We ran PBEsol on cubic NbO3Sr (biaxially strained by -0.75% in the (110) plane) and found that its density is 5.894 g/cm³, its mean distance to the nearest neighbour is 2.165 Å, its shortest distance from O to its first shell of neighbours is 1.994 Å, its longest distance from O to its first shell of neighbours is 2.009 Å and its strain normal to the (110) plane is 0.686 %.
We ran PBE on Al3Ga4InN8 in Cm (uniaxial strain ε = +1% along [001]) and found that its hole mass (harmonic mean over directions) is 0.649 m_e, its energy relative to the unstrained cell is 0.933 meV/atom and its uniaxial stress, positive in tension is 2.635 GPa.
When NbO8Rb3 (I-42m) is measured, a = 7.061, c = 8.063 Å (single crystal, single-crystal X-ray diffraction). We ran PBE on NbO8Rb3 in I-42m and found that its lattice constant a is 7.182 Å, its lattice constant c is 8.263 Å, its density is 3.719 g/cm³ and its mean distance to the nearest neighbour is 1.895 Å.
When hafnium germanate (HfGeO4) in P-421m (biaxially strained by +2.4% in the (001) plane) is calculated with PBEsol (remark: without LO-TO splitting), the highest zone-center phonon frequency is 768 cm⁻¹.
We ran MACE-MPA-0 (machine-learned potential) on HfNbO6Sr2 in P4/mmm and found that its shear modulus (Hill average) is 82.76 GPa, its Young's modulus (Hill average) is 212.2 GPa, its elastic constant C11 is 330.8 GPa, its elastic constant C12 is 74.93 GPa, its elastic constant C13 is 82.30 GPa and its elastic constant C33 is 318.2 GPa.
We ran SevenNet-0 (machine-learned potential) on GaO6Y3 in R3 and found that its volume is 13.6 Å³ per atom.
We ran PBEsol on ordered PbSe0.5Te0.5 in P3m1 and found that its density is 6.695 g/cm³, its mean distance to the nearest neighbour is 3.001 Å, its lattice constant a is 5.280 Å, its lattice constant c is 6.380 Å and its mean distance from the Pb site to its 4 nearest neighbours is 3.049 Å.
When ordered Hf0.5Zr0.5Ge in P4/mmm is calculated with SevenNet-0 (machine-learned potential), the lowest optical phonon at the zone centre (negative if imaginary) is 44.82 cm⁻¹.
When Mg3SnZn2O6 in Cm is calculated with MACE-MPA-0 (machine-learned potential), the formation energy is -2.05 eV per atom.
When FeRuTe4 in P2/m (+2% strain along the [010] axis, no transverse cell relaxation) is calculated with LDA, the energy relative to the unstrained cell is 5.592 meV/atom and the uniaxial stress, positive in tension is 4.190 GPa.
We ran PET-MAD-S 1.6 (machine-learned potential) on Ge3S2Se in I4/mmm and found that its formation energy is -0.15 eV per atom.
Experiment gives TaAs (I41md) a highest zone-centre phonon of 261 cm⁻¹ (at room temperature, by polarised Raman scattering, on a single crystal). When tantalum arsenide (TaAs) in I41md is calculated with rev-vdW-DF2 (remark: without LO-TO splitting), the highest zone-center phonon frequency is 254 cm⁻¹.